{"formula": "MgRh3B", "sg": "#221", "xc": "GGA-PBEsol", "incompressibility [GPa]": 198}
{"formula": "LaCu2GaGe", "sg": "I4mm", "xc": "LDA", "ΔE_f [eV/atom]": -0.54}
{"formula": "Cd5STe4", "sg": "R3m", "case": "on the lattice of Hg5STe4", "xc": "r²SCAN", "average nearest-neighbor distance ⟨d_NN⟩ [Å]": 2.758, "⟨d⟩ from the Cd site to its 4 NNs [Å]": 2.796}
{"formula": "YSc2AlN4", "sg": "#166", "case": "under 9 GPa pressure", "xc": "r²SCAN", "lowest optical-branch frequency at the BZ center (negative for an imaginary mode) [cm^-1]": 147.6}
{"formula": "Pd7In", "sg": "#139", "case": "+1% uniaxial strain parallel to [100]", "xc": "GFN1-xTB (tight binding)", "remark": "without LO-TO splitting", "highest Γ-point phonon frequency [cm^-1]": 186}
{"formula": "VW2N3", "sg": "#155", "xc": "WC", "D(E) averaged from about 0.2 eV below to about 0.2 eV above E_F [states/eV per atom]": 0.516}
{"formula": "TaTiGe2Si2", "sg": "#12", "xc": "GGA-PBEsol", "calculated E_g [eV]": 0.00}
{"formula": "SrSn5Te6", "sg": "#12", "xc": "GGA-PBEsol", "average volume per atom [Å³/atom]": 32.1}
{"formula": "Ti4AlO2S", "sg": "#187", "xc": "r²SCAN", "average volume per atom [Å³/atom]": 12.4}
{"formula": "Rb2NaGaI4", "sg": "P2/m", "case": "at 2 GPa", "xc": "r²SCAN", "lowest optical-branch frequency at the BZ center (negative for an imaginary mode) [cm^-1]": 25.02, "average electronic part of the relative permittivity": 3.738, "direction-averaged n(0)": 1.933}
{"formula": "ordered Sr0.75Ca0.25Br2", "sg": "#139", "xc": "r²SCAN", "calculated E_g [eV]": 4.70}
{"formula": "orthorhombic cesium lead bromide", "sg": "#62", "case": "+0.8% uniaxial strain parallel to [010]", "measured": "unstrained CsPbBr3 (Pnma): volume = 39.66 Å³/atom (293 K, diffraction)", "xc": "PET-MAD-S 1.6 (machine-learned potential)", "average volume per atom [Å³/atom]": 38.5}
{"formula": "KIrS2", "sg": "R-3m", "xc": "r²SCAN+D3(BJ)-ATM", "m_h* (harmonic average over directions) [m_e]": 0.879}
{"formula": "Ti4GaN2S", "sg": "#187", "case": "keeping the Ti4GaC2S lattice", "xc": "AM05", "D(E) averaged from about 0.2 eV below to about 0.2 eV above E_F [states/eV per atom]": 0.522}
{"formula": "strontium orthostannate", "sg": "#64", "xc": "HSE06+BSE", "refractive index at 589 nm including excitonic effects": 1.970}
{"formula": "Cs3RbCu2P2", "sg": "#6", "case": "-3.6% biaxial strain parallel to (100)", "xc": "GGA-PBEsol", "strain energy [meV/atom]": 3.941, "mean in-plane stress σ_∥ (positive = tensile) [GPa]": -0.534}
{"formula": "D022 VPt3", "measured": "saturation moment per atom = 0.025 μB (4.2 K, high-field magnetization to 150 kOe)", "xc": "LDA+SOC", "total magnetic moment per atom [μB/atom]": 0.07}
{"formula": "H4FeO2Br2", "sg": "#12", "xc": "GGA-PBEsol", "calculated E_g [eV]": 0.00}
{"formula": "HoCo3B2", "sg": "#191", "case": "+1.5% uniaxial strain parallel to [11-20]", "measured": "unstrained HoCo3B2 (phase not stated): ordered moment = 5.08 μB (for Ho, 4.5 K, neutron diffraction)", "xc": "GGA-PBEsol", "maximum site-projected spin moment [Bohr magnetons]": 3.759}
{"formula": "barium zirconium selenide", "sg": "#221", "xc": "LDA", "calculated E_g [eV]": 0.00}
{"formula": "InAlSe2", "sg": "C2/c", "xc": "PET-OMat-S (machine-learned potential)", "incompressibility [GPa]": 14}
{"formula": "Hg2Zn2Se3S", "sg": "#5", "xc": "HSE06", "calculated E_g [eV]": 1.07}
{"formula": "ordered Cs0.5Rb0.5S", "sg": "#44", "xc": "r²SCAN", "remark": "without LO-TO splitting", "highest Γ-point phonon frequency [cm^-1]": 481}
{"formula": "K2Al2Se3S", "sg": "#1", "xc": "PBE0", "calculated E_g [eV]": 4.40}